Calculated properties

crystal & symmetry & case & functional & remark & result & experiment \\
\hline
MgCd$_{2}$Cl$_{6}$ & P$\bar{3}$1m, #162 & - & vdW-DF-C09 & - & energy of formation -1.65 eV/atom & - \\
MgAg$_{3}$ & I4/mmm, #139 & (100) facet, 10.2 Å film & DFT-PBEsol & - & surface energy 1.14 J/m2 & - \\
alpha-Fe & - & - & DFT (LDA) & - & net moment 2.05 μB/atom & saturation moment per atom = 2.2 μB (bcc, 0 K) \\
brookite TiO$_{2}$ & Pbca, #61 & (010) facet, 4.6 Å film & HSEsol & - & ionization energy 9.26 eV & TiO2 (anatase, I41/amd): ionisation energy = 7.3 eV (valence band maximum relative to vacuum) \\
MnBi$_{2}$Te$_{4}$ & - & tin-on-bismuth substitution (SnBi) in a sheet, 25% Sn & DFT (r2SCAN) & - & height between the outermost atoms 10.88 Å; mean distance from the doped site to its 6 nearest neighbours 3.123 Å; change in area per atom -1.696 % & - \\
PbSe & - & 2D form & PBE0@PBE & - & calculated band gap 2.38 eV & - \\
WGeSi & I4mm, #107 & (100) facet, 6.5 Å film & DFT-PBE & doubtful: it includes the strain energy of another functional's geometry & surface energy 2.29 J/m2 & - \\
ZrNb2CN2 & C2/m & - & DFT (r2SCAN) & - & density of states within about 0.4 eV of the Fermi level 0.353 states/eV per atom & - \\
zinc-blende GaN & - & (110) facet, 7.9 Å film & DFT-PBEsol & - & ionization energy 5.79 eV & GaN (P63mc): ionisation energy = 7.5 eV (p-type; sum of electron affinity and band gap) \\
Heusler Co$_{2}$FeSi & - & indium-on-silicon substitution (InSi), 1 in 8 & DFT (LDA) & - & net spin moment of the cell 40.07 μB; largest spin moment on one atom 2.597 μB & - \\
RuFe$_{2}$Ni$_{3}$ & P4/mmm, #123 & (110) facet, 3.5 Å film & DFT-PBEsol & - & calculated band gap 0.00 eV & - \\
MgSnO2 & P21/m & - & DFT (LDA) & - & calculated smallest direct gap 2.256 eV & - \\
CaMg$_{2}$Sb$_{2}$ & P$\bar{3}$m1, #164 & (0001) facet, 7.6 Å film & HSE06@PBE & - & calculated smallest direct gap 2.229 eV & - \\
TiTaSi$_{4}$ & F222, #22 & niobium-on-titanium substitution (NbTi), 1 in 6 & DFT-PBE & - & density of states within about 0.4 eV of the Fermi level 0.300 states/eV per atom & - \\
MgAg$_{2}$La & Fm$\bar{3}$m, #225 & - & DFT-PBEsol & - & lattice constant a 7.136 Å; density 6.928 g/cm³; mean distance to the nearest neighbour 3.090 Å; shortest distance between two atoms 3.090 Å & - \\
beta-GaS & - & - & PBE0@PBE & - & calculated band gap 2.98 eV & band gap = 2.5 eV \\
CrB-type ZrSi & - & - & DFT-PBEsol & - & lattice constant a 3.731 Å; lattice constant b 9.886 Å; lattice constant c 3.745 Å; density 5.737 g/cm³; mean distance to the nearest neighbour 2.578 Å; shortest distance between two atoms 2.432 Å & a = 3.752, b = 9.9, c = 3.749 Å (powder, Debye-Scherrer X-ray diffraction, on the paper's own axes); ZrSi (phase not stated): density = 5.65 g/cm³ (X-ray density) \\
ferroelectric LiTaO$_{3}$ & - & (11$\bar{2}$0) facet, 5.2 Å film & MACE-MPA-0 (machine-learned potential) & - & surface energy 0.95 J/m2 & - \\
MgZnSiO$_{4}$ & Imma, #74 & - & DFT-PBEsol & - & density 4.510 g/cm³; mean distance to the nearest neighbour 1.785 Å; lattice constant a 5.705 Å; lattice constant b 5.785 Å; lattice constant c 8.111 Å; mean distance from Si to its 4 nearest neighbours 1.668 Å & - \\
SnSi$_{2}$CGe$_{2}$ & P3m1, #156 & neutral hydrogen interstitial ($\mathrm{H_{i}}$), under -2% of biaxial strain in the (0001) plane (on the ordered crystal's own axes), 54-atom cell, from the pure elements & vdW-DF-C09 & doubtful: it includes the strain energy of another functional's geometry & defect formation energy 0.89 eV & - \\
PbGeAs$_{2}$ & Cm, #8 & 2D form, 1 layer & PBE+D3(BJ) & - & mean distance to the nearest neighbour 2.572 Å; height between the outermost atoms 5.608 Å; lattice constant a 3.967 Å; lattice constant b 23.24 Å & - \\
AsKO$_{3}$Zn$_{4}$ & P$\bar{6}$m2 & - & DFT (LDA) & - & calculated band gap 0.00 eV & - \\
PbSn$_{2}$SSe$_{2}$ & P3m1, #156 & bismuth-on-tin substitution (BiSn) (next to 3 S and 3 Se), 25% Bi & rVV10 & doubtful & net spin moment of the cell 0.000 μB; largest spin moment on one atom 0.000 μB & - \\
IrMn & P4/mmm, #123 & - & BLYP & - & density of states within about 0.2 eV of the Fermi level 0.955 states/eV per atom; mean Fermi velocity 5.086 10⁵ m/s; spin polarisation near the Fermi level 12.58 %; largest spin moment on one atom 1.119 μB & - \\